Computed values

* low cristobalite (SiO2), +2% uniaxial strain along [110]: DFT-PBE hole mass (harmonic mean over directions) 1.902 m_e
* Mg6CdZnO8 (P2/m), +0.5% biaxial strain in the (010) plane: PET-MAD-S 1.6 (machine-learned potential) volume 9.9 Å³ per atom
* Hf2NiCu (#38), +1.6% biaxial strain in the (010) plane, other dimensions held: DFT-PBEsol (remark: doubtful: the average over energy may be far from the value at the Fermi level itself, and can even change the other way) density of states within about 0.2 eV of the Fermi level 0.989 states/eV per atom
* Zn8S5Se3 (#156), +1% biaxial strain in the (0001) plane: DFT-r2SCAN mean electron mass 0.17 electron masses
* Ti4InAlO2 (#187), +1.6% biaxial strain in the (10-10) plane: PBEsol+U density of states within about 0.2 eV of the Fermi level 0.677 states/eV per atom
* Be3ZnSe4 (#215): DFT-PBE energy of formation -0.75 eV per atom
* rock-salt ZrN: DFT-PBE volume 12.2 Å³ per atom [experimental value: volume = 11.99 Å³/atom (diffraction)]
* Ta4Ti3C7 (#8), -2% biaxial strain in the (001) plane: DFT-PBEsol volume 10.3 Å³ per atom
* Cd2BeSe3 (#156): PET-OMAD-S (machine-learned potential) lowest optical phonon at the zone centre (negative if imaginary) 30.11 cm⁻¹
* NbMoRh6 (#187): SevenNet-0 (machine-learned potential) (remark: without LO-TO splitting) top optical phonon 189 cm⁻¹
* cubic CsCdCl3 (#221), +2% biaxial strain in the (001) plane: DFT (LDA) volume 27.4 Å³ per atom [experimental value: unstrained CsCdCl3 (Pm-3m): volume = 28.12 Å³/atom (diffraction)]
* MgZnPI (#156), -0.8% biaxial strain in the (0001) plane: AM05 volume 27.8 Å³ per atom
* HfGe2SiO8 (#12): SevenNet-0+D3(BJ) (machine-learned potential) energy of formation -2.41 eV per atom
* MoAg (#65), +2.25% shear strain between [010] and [100]: DFT-r2SCAN density of states within about 0.2 eV of the Fermi level 0.648 states/eV per atom, mean Fermi velocity 5.773 10⁵ m/s, energy relative to the unstrained cell 3.239 meV/atom, shear stress 2.864 GPa
* CoCuAl2 (P4/mmm), at 8 GPa: SevenNet-l3i5 (machine-learned potential) (remark: without LO-TO splitting) top optical phonon 360 cm⁻¹
* Al5P2As3 (I-4m2), +1% uniaxial strain along [100]: DFT (LDA) theoretical band gap 1.29 eV
* α-GeTe (R3m), -1% biaxial strain in the (0001) plane: DFT-PBEsol theoretical smallest direct gap 0.440 eV
* HgZn3S4 (P3m1): DFT-PBE energy of formation -0.60 eV per atom
* HfTiO4 (#47), +0.75% uniaxial strain along [010]: DFT-r2SCAN theoretical smallest direct gap 2.280 eV
* SrSc2ZrO6 (R32): DFT-PBEsol hole mass (harmonic mean over directions) 0.840 m_e
* TiCoAgAl (#99), -2.4% biaxial strain in the (001) plane: DFT-PBEsol (remark: doubtful) mean Fermi velocity 2.505 10⁵ m/s
* NbW2CN2 (#187): AM05 energy of formation -0.79 eV per atom
* ScAlO3 (R3c), +3.6% uniaxial strain along [11-20], other dimensions held: DFT-PBE hole mass (harmonic mean over directions) 1.028 m_e, energy relative to the unstrained cell 13.51 meV/atom, uniaxial stress, positive in tension 12.10 GPa
* K3Sb2Cl9 (#150): DFT-PBEsol hole mass (harmonic mean over directions) 0.787 m_e
* ScVC2 (#166), +1.5% biaxial strain in the (0001) plane, other dimensions held: DFT (LDA) density of states within about 0.2 eV of the Fermi level 0.220 states/eV per atom, mean Fermi velocity 3.928 10⁵ m/s, energy relative to the unstrained cell 7.931 meV/atom, mean in-plane stress, positive in tension 8.416 GPa
* HfNbC2 (#123): DFT-r2SCAN density of states within about 0.2 eV of the Fermi level 0.281 states/eV per atom, mean Fermi velocity 7.516 10⁵ m/s
* double perovskite Cs2AgInF6 (Fm-3m): DFT-PBEsol (remark: doubtful) hole mass (harmonic mean over directions) 1.886 m_e
* H2TeO4 (P212121), -1.5% biaxial strain in the (001) plane: r²SCAN+D3(BJ) (remark: doubtful) hole mass (harmonic mean over directions) 5.463 m_e
* SiC (#194), at 8 GPa: GFN1-xTB (tight binding) (remark: doubtful: it relaxed to a cell whose proportions differ from the given one's by over 8%) volume 12.6 Å³ per atom [experimental value: SiC (R3m) at ambient pressure: volume = 10.33 Å³/atom (diffraction)]
* Sr3ZrTi2O9 (P-3m1): rigid-ion Morse (force field) bulk modulus 170 GPa
* HfNbN2 (#187), +0.5% biaxial strain in the (0001) plane: DFT-PBE strain normal to the (0001) plane -0.257 %
* CoPtNi2Si4 (#11), +1.6% biaxial strain in the (001) plane: DFT-PBE density of states within about 0.4 eV of the Fermi level 0.311 states/eV per atom, energy relative to the unstrained cell 5.993 meV/atom, mean in-plane stress, positive in tension 4.561 GPa